When Sr2SnH8 (C2/m) is calculated with B3LYP, the calculated band gap is 3.67 eV.

When Ni2SSe (I-4m2) is calculated with HSE06 (remark: doubtful), the calculated band gap is 0.83 eV.

We ran GW (G0W0 from r2SCAN) on AsS (C2/c) (at 3 GPa) and found that its calculated band gap is 1.71 eV. Measurements on AsS (P21/c) at ambient pressure find a band gap of 2.4 eV (single crystal, photoconductivity threshold).

When LaPtAuPb2 (P4/nmm) is calculated with LDA, the calculated band gap is 0.00 eV.

When Co2Hf3Ge4 (C2/m) is calculated with HSE06, the calculated band gap is 0.00 eV.

We ran PBEsol+DMFT on CrRuP (Pnma) (at 5 GPa) and found that its calculated band gap is 0.00 eV.

When NbRu8 (I4/mmm) is calculated with OFR2, the calculated band gap is 0.00 eV.

When HfInS2 (R-3m) is calculated with HSE06, the calculated band gap is 0.00 eV.